First-principles data

DD-r²SCANH run on SrB₄O₇ (space group Pmn2₁, #31), nitrogen dopant on an oxygen site (site 3 of 4), 1 in 28 finished: calculated occupied-unoccupied gap = 5.350 eV, total magnetic moment per cell = 1 Bohr magnetons, max. atomic spin moment m_s = 0.532 Bohr magnetons
HSE run on CoNi5In2 (space group I4/mmm) (remark: doubtful: it includes the strain energy of another functional's geometry) finished: E_f = -0.1 eV per atom
r²SCAN+D3(BJ) run on BaSO₄ (space group Pnma, #62), (001) face, 3.6 Å film finished: calculated min. direct gap = 5.199 eV
r²SCAN run on chromium cobalt iridium carbide Cr₂CoIrC (space group C2/m, #12) finished: D(E) averaged from about 0.4 eV below to about 0.4 eV above E_F = 0.947 states/eV per atom
N12-SX run on zirconium selenide ZrSe₂ (space group R3̄m, #166), 2D sheet, 4 layers finished: electron affinity (EA) = 5.0 eV; vs lab value: ZrSe2 (P-3m1): electron affinity 5.02 eV ((001) face, photoemission threshold minus known band gap)
r²SCAN run on Sc-Ir-Ga compound Sc₃Ir₂Ga₃ (space group P31m, #157), neutral iridium antisite on the gallium site, 24-atom cell, from the pure elements finished: E_f = 0.1 eV
r²SCAN+D3(BJ) run on niobium telluride NbTe₂ (space group P6̄m2, #187) finished: D(E) averaged from about 0.4 eV below to about 0.4 eV above E_F = 0.745 states/eV per atom
PET-OMAD-S+D3(BJ) (machine-learned potential) run on calcium yttrium copper telluride CaYCuTe₃ (space group P2₁/m, #11), (010) face, 8.4 Å film finished: surface energy γ = 1.0 J/m^2
r²SCAN run on Pd7Te (space group Fm-3m), neutral Te vacancy, 32-atom cell finished: average outward relaxation of the first-neighbor shell around the defect = -0.058 angstrom, greatest distance moved by any host atom = 0.058 angstrom
HISS run on SnGeSSe (space group Pmmn, #59), (100) face, 6.0 Å film (remark: doubtful) finished: vacuum work function = 4.3 eV
rev-vdW-DF2 run on Hf₃SSe₃Te₂ (space group P3m1, #156), neutral tellurium vacancy defect (site 1 of 2), 36-atom cell, from the pure elements (remark: doubtful: it includes the strain energy of another functional's geometry) finished: E_f = 3.3 eV
OFR2 run on lanthanum aluminum sulfide La₃AlS₆ (space group R3, #146) finished: effective mass of electrons = 1.05 m_0